PtSi3P2 [P1]
functional: HSE06 hybrid DFT
complexity factor of the holes in HSE06: 1.5
hole mass in HSE06, in the lightest direction: 0.20 mₑ
hole mass in HSE06, in the heaviest direction: 0.78 mₑ
least vertical distance from the holes' band to the next, near its edge, in HSE06: 0.24 eV
assured complexity factor of the holes in HSE06: 1.5
assured density-of-states mass of the holes in HSE06: 0.49 mₑ

CuZn₂InSe₄ [I-42m]
functional: HSE06 hybrid DFT
calculated least direct gap: 1.44 eV
calculated band gap with spin-orbit coupling: 1.34 eV
density: 5.40 g/cm³
energy above competing phases: 4 meV/atom

BaCa₂(AsO₄)₂ [R-3]
functional: Boltzmann equation in r2SCAN
share of the lattice thermal conductivity that is tunnelling between modes at 300 K by the Boltzmann equation in r2SCAN: 18.83 %
ratio of the best direction's lattice thermal conductivity to the worst's at 300 K by the Boltzmann equation in r2SCAN: 1.17
lattice thermal conductivity in r2SCAN at 300 K in the worst direction: 1.88 W/(m K)
mean width of the phonons, as a share of their frequency, at 300 K by the Boltzmann equation in r2SCAN: 3.36 %
mean lattice thermal conductivity at 300 K by the Boltzmann equation in r2SCAN: 1.99 W/(m K)

rock-salt SnTe [Fm-3m]
functional: HSE06 hybrid DFT
calculated least direct gap: 0.24 eV
measured: band gap 0.18 eV (rock salt)

SrCuScS3 [Cmcm]
functional: r2SCAN with the gap of HSE06, with independent particles
highest principal refractive index at 1310 nm: 2.62

Sc₁₂Ni₅Al [Immm]
functional: r2SCAN meta-GGA
phonon-limited resistivity at 300 K: 192.7 μΩ cm

rock-salt TmN
functional: r2SCAN meta-GGA
remark: 4f levels left out
calculated band gap: 0.51 eV

Ag₂HgGeO₄ [Fmm2]
functional: r2SCAN with spin-orbit coupling
separation of the Weyl points nearest the Fermi level by r2SCAN: 0.00 Å⁻¹

K₂GeSe₃ [P-1]
functional: r2SCAN+rVV10
lattice thermal conductivity in its best direction at 300 K by the Boltzmann equation in r2SCAN: 0.83 W/(m K)

Ta₃Cr₈Al(10-10) slab [P3m1], without spin polarization
functional: r2SCAN meta-GGA
surface energy: 3.22 J/m2

Li₇Mg₂ [P-31m]
functional: r2SCAN meta-GGA
density: 0.86 g/cm³
energy above competing phases: 5 meV/atom
cohesive energy: 1.63 eV/atom
states at Fermi level: 0.41 per eV per atom

Nd₂MgTiO₆ [P2₁/c]
functional: r2SCAN meta-GGA
density: 6.36 g/cm³
energy above competing phases: -26 meV/atom

Bi4As3S [Pm]
functional: r2SCAN+rVV10
volume: 27.0 Å³/atom

Li₂VF₅ [C2/c]
functional: r2SCAN+U
volume: 10.4 Å³/atom

Zn2CoSiO5 [C2/m]
functional: r2SCAN+U
bulk modulus: 121 GPa

SrBiFeTiO₆ [R3]
functional: r2SCAN+U
net moment: 0.00 μB/atom